Calculated properties

compound; symmetry; system; observed; functional; remark; computed energy gap [eV]
InAlAsSb; P3m1; -; -; HSE06; -; 0.64
SnSi9Ge2; Fmm2; -; -; r²SCAN; -; 0.35
Ta2WCN2; Amm2; -; -; r²SCAN; -; 0.00
MnI2; P-3m1; sheet, 3 layers; MnI2 (P-3m1): band gap 4.4 eV (film, 1 layer, scanning tunnelling microscopy and spectroscopy); WC; not the ground state; 0.97